- rock-salt ScS (Fm-3m), ε_biax = +1.5% in the (110) plane, all other strains zero: r2SCAN mean density of states in a window of roughly ±0.2 eV centred on E_F 0.539 states/eV per atom, avg. Fermi velocity v_F 7.174 10⁵ m/s, E(ε) − E(0) 5.460 meV per atom, average in-plane stress (σ_xx + σ_yy)/2 (tensile > 0) 3.483 GPa
- cubic Al3InSb4 (Pm-3m): PET-OMat-S (machine-learned potential) cell volume per atom 25.2 A^3/atom
- monoclinic NaVPO5 (C2/c), non-spin-polarized: r²SCAN+rVV10 (remark: doubtful: it includes the strain energy of another functional's geometry) total energy referenced to the ferromagnetically initialised calculation 490.5 meV per V atom
- tetragonal YInN2 (P4/nmm), +1.6% strain applied along the [110] axis: RPBE calculated E_g 0.77 eV
- rhombohedral Cd2Mg2ZnTe5 (R3m): r2SCAN electron effective mass 0.14 m0
- hexagonal MnRuAs (P-62m): r2SCAN magnetic moment 1.35 Bohr magnetons per atom [expt.: saturation moment per atom 1.32 μB (powder, saturation magnetization)]
- Ti2HgN2 (P4mm): PBE cell volume per atom 17.1 A^3/atom
- hcp Li (P63/mmc): PET-OMat-S (machine-learned potential) cell volume per atom 20.1 A^3/atom [expt.: volume 21.34 Å³/atom (78 K, diffraction)]